Computed values

## Sb₂WO₆ (Aea2, #41), ε_biax = +2% in the (010) plane
r2SCAN meta-GGA results
hole mass (harmonic mean over directions): 2.045 m_e

## HfZr2Ti2N5 (R-3m)
PET-MAD-S 1.6 (machine-learned potential) results
energy of formation: -1.94 eV per atom

## BaPb (Cmcm, #63)
GGA-PBEsol results
remark: doubtful
mean Fermi velocity: 3.628 10⁵ m/s

## InGaSe₂Te (R3m, #160)
MACE-MPA-0 (machine-learned potential) results
remark: doubtful: it includes the strain energy of another functional's geometry
energy of formation: -0.36 eV per atom

## Mg₂Cu (P6₂22, #180), -2% [11̄00] uniaxial strain
r2SCAN meta-GGA results
lattice constant a: 5.151 Å
lattice constant c: 13.55 Å
density: 3.540 g/cm³
mean distance to the nearest neighbour: 2.660 Å
shortest distance from Cu to its first shell of neighbours: 2.576 Å
longest distance from Cu to its first shell of neighbours: 2.731 Å

## CaIn2 (P63/mmc), +1.5% biaxial strain in the (10-10) plane, other dimensions held
GGA-PBEsol results
mean distance to the nearest neighbour: 3.024 Å
shortest distance from Ca to its first shell of neighbours: 3.231 Å
longest distance from Ca to its first shell of neighbours: 3.876 Å

## HfTiSe4 (P21/m)
GGA-PBEsol results
shear modulus (Hill average): 31.56 GPa
Young's modulus (Hill average): 82.50 GPa
Poisson's ratio (Hill average): 0.307
longitudinal speed of sound in a polycrystal: 3.988 km/s
transverse speed of sound in a polycrystal: 2.104 km/s

## HgMg₃S₂Se₂ (P3m1, #156)
r2SCAN+D3(BJ) results
volume: 25.0 Å³ per atom

## Co₃SeSi₂S (R3m, #160)
PET-OMat-S (machine-learned potential) results
elastic constant C44: 88.20 GPa

## dhcp palladium (P6₃/mmc, #194), biaxially strained by +3% in the (0001) plane, cell otherwise fixed
GGA-PBE results
lowest optical phonon at the zone centre (negative if imaginary): 49.13 cm⁻¹

## Zr₄WC₅ (R3̄m, #166), ε_biax = -1% in the (0001) plane
LAK results
density of states within about 0.2 eV of the Fermi level: 0.192 states/eV per atom

## NbMoAs₂ (P6̄m2, #187), [11̄00]–[112̄0] shear strain: +3.6%
PBE+SOC results
calculated band gap: 0.00 eV

## WS₂ (tungsten disulphide), two-dimensional (2D) nanosheet, +0.8% in-plane biaxial strain
GFN1-xTB (tight binding) results
energy relative to the unstrained cell: 1.628 meV/atom
mean in-plane stress, positive in tension: 1.080 N/m

## Al₅P₃As₂ (I4̄m2, #119)
HSE06 hybrid DFT results
calculated band gap: 2.13 eV

## Zr5Al2C3 (R-3m)
GGA-PBEsol results
volume: 16.2 Å³ per atom

## CuAu-I-type Ga₂SbAs
r2SCAN meta-GGA results
shear modulus (Hill average): 41.12 GPa
Young's modulus (Hill average): 101.5 GPa
elastic constant C11: 120.4 GPa
elastic constant C12: 21.96 GPa
elastic constant C13: 43.65 GPa

## Ba₂ZrTiO₆ (P4/mmm, #123), -2% [001] uniaxial strain
GLLB-SC results
calculated band gap: 4.53 eV
lab value: unstrained Ba2ZrTiO6 (alloy, Pm-3m): band gap 3.3 eV (diffuse reflectance)

## CdNi₂Br₆, two-dimensional (2D) nanosheet, uniaxial ΔL/L_0 = -2% along the in-plane direction orthogonal to a shortest lattice vector
DFT-LDA results
largest spin moment on one atom: 1.309 μB
energy relative to the unstrained cell: 2.075 meV/atom
uniaxial stress, positive in tension: -0.855 N/m

## InGaS₃ (R3c, #161), ε_biax = +0.8% in the (0001) plane
HSE06@PBE results
remark: doubtful: the step to a band edge, which was taken from another method's bands, may not hold here
calculated band gap: 0.87 eV
lab value: unstrained InGaS3 (P61): band gap 2.73 eV (imaging spectroscopic ellipsometry)

## TiZrS4 (R-3m), at 10 GPa
GGA-PBEsol results
calculated band gap: 0.00 eV

## SnSeTe (P3m1, #156), -1.5% [11̄00] uniaxial strain
PBE+D3(BJ) results
density of states within about 0.2 eV of the Fermi level: 0.505 states/eV per atom
mean Fermi velocity: 6.741 10⁵ m/s
energy relative to the unstrained cell: 0.892 meV/atom
uniaxial stress, positive in tension: -0.677 GPa

## InGaAlSb₃ (Cm, #8)
HSE06@PBE results
calculated band gap: 0.85 eV

## NiPt (P6̄m2, #187), +1.2% [0001] uniaxial strain
vdW-DF-C09 results
remark: doubtful
energy relative to the unstrained cell: 2.361 meV/atom

## W₂MoS₆, two-dimensional (2D) nanosheet
GGA-PBEsol results
ionization potential: 5.82 eV